KNaCdO2 in C2/m; HSE06; calculated bandgap 2.47 eV
BaTlSb in Cmc21; PBEsol (remark: doubtful); average electronic part of the relative permittivity 14.62; long-wavelength index of refraction (isotropic average) 3.824
Ba5In in P4/mmm, +2.4% biaxial strain in the (100) plane; HSE12; atomic volume 61.1 Å^3/atom
Cd7HgSe8 in P3m1; PBEsol; stiffness matrix element C33 81.91 GPa; stiffness matrix element C44 12.65 GPa; Poisson's ratio (Hill) 0.369; longitudinal acoustic velocity (polycrystalline average) 3.465 km s⁻¹; vt (polycrystal) 1.577 km s⁻¹; Debye temperature from elastic wave velocities 173.8 K
TaIrCu in Cmcm; HSE06 (remark: without LO-TO splitting); highest optical phonon frequency at Γ 276 cm-1
strontiofluorite (SrF2), [001]–[110] shear strain: +1.5%; PET-MAD-S 1.6 (machine-learned potential); Tr(κL)/3 at 300 K 8.569 W/m·K; directionally averaged lattice thermal conductivity at 300 K without isotope scattering 8.581 W/m·K; vs expt.: unstrained SrF2 (Fm-3m): thermal conductivity 10.5 W/(m K) (260 K)
AgPtCu in P4/nmm; LDA; ΔEf -0.04 eV per atom
Sr2TiRuO6 in I4/m; SevenNet-l3i5 (machine-learned potential) (remark: without LO-TO splitting); highest optical phonon frequency at Γ 742 cm-1
Hf2TiInC in P4/mmm; r2SCAN; cell parameter a 4.504 Å; c-axis length 4.244 Å; density 10.26 g/cc; mean nearest-neighbor separation 2.368 Å
Zr2TiVN4 in P3m1; PET-OMat-S (machine-learned potential); atomic volume 10.6 Å^3/atom
CsNa2CeCl6 in R3; r2SCAN+SOC; total magnetic moment per atom 0.10 μB per atom
SiGe in Cm, external pressure of 3 GPa; GFN1-xTB (tight binding) (remark: without LO-TO splitting); highest optical phonon frequency at Γ 459 cm-1; vs expt.: Si0.5Ge0.5 (diamond-type random alloy, Fd-3m): highest zone-centre phonon 490 cm⁻¹ (film, 300 K, Raman scattering)
AgSiP in R3m; HSE06; calculated bandgap 1.38 eV
ZrNbF6 in Fm-3m, in the TiNbF6 lattice; SevenNet-l3i5 (machine-learned potential) (remark: without LO-TO splitting); highest optical phonon frequency at Γ 734 cm-1
CsPdBr3 in C2/m, +1.5% biaxial strain in the (100) plane; r2SCAN+D3(BJ)-ATM; calculated bandgap 1.46 eV
Cu3BiTe4 in C2/m; r2SCAN; atomic volume 25.0 Å^3/atom